DFT results

Crystal & Symmetry & System & Theory & Remark & Result & experiment \\
\hline
C28H12F4N4O2S2 & P-1 & - & HSE06+D3 & doubtful & conduction-band effective mass 2.33 m_e & - \\
Cl1 La1 Nb2 O7 Zn1 & P4/mmm & - & GGA-PBEsol & - & formation energy from the elements -2.67 eV per atom & - \\
Pb4 Pd3 & C2/m & in the Pd3Sn4 lattice & r²SCAN & - & average nearest-neighbour interatomic distance 2.709 angstrom; average distance from the Pb site to its first coordination shell 2.809 angstrom & - \\
As2 O6 Ra1 & P-31m & +2.4% uniaxial deformation along [1-100] & HSE06 & - & computed bandgap 4.99 eV & - \\
palladium ditelluride & P-3m1 & +1.5% (10-10) biaxial strain & r2SCAN+SOC & - & volume 25.8 Å^3/atom & unstrained PdTe2 (P-3m1): volume 23.90 Å³/atom (113 K, diffraction) \\
K2NiCl5 & I4mm & - & r²SCAN & - & volume 27.4 Å^3/atom & - \\
Co1 Fe1 Ge1 V1 & P4mm & - & GGA-PBEsol & - & density of states within about 0.2 eV of the Fermi energy 1.071 states/eV per atom; average electron speed at the Fermi level 1.942 10⁵ m/s; electron spin polarization in an energy window around EF 23.83 %; modulus of rigidity (Hill average) 54.46 GPa; Young's modulus E in the Hill approximation 151.0 GPa; C11 255.2 GPa & - \\
Au2 Lu1 & P6/mmm & +2.4% uniaxial deformation along [0001] & r2SCAN+D4 & - & computed bandgap 0.00 eV & - \\
cubic barium disilicide & - & +2.4% (001) biaxial strain & PET-OMat-S (machine-learned potential) & - & volume 26.5 Å^3/atom & unstrained BaSi2 (P-3m1): volume 25.20 Å³/atom (diffraction) \\
Al1 I6 Sb1 & C2/m & - & r2SCAN+D3(BJ) & - & volume 43.0 Å^3/atom & volume 43.04 Å³/atom (diffraction) \\
Ag2MoBr6 & R-3 & -0.5% uniaxial strain along [11-20] & r2SCAN+rVV10 & - & computed bandgap 0.00 eV & - \\
Co3 Mo2 Ru1 & R-3m & - & PET-OMat-S (machine-learned potential) & - & lowest zone-centre optic mode frequency (negative when imaginary) -76.61 cm^-1 & - \\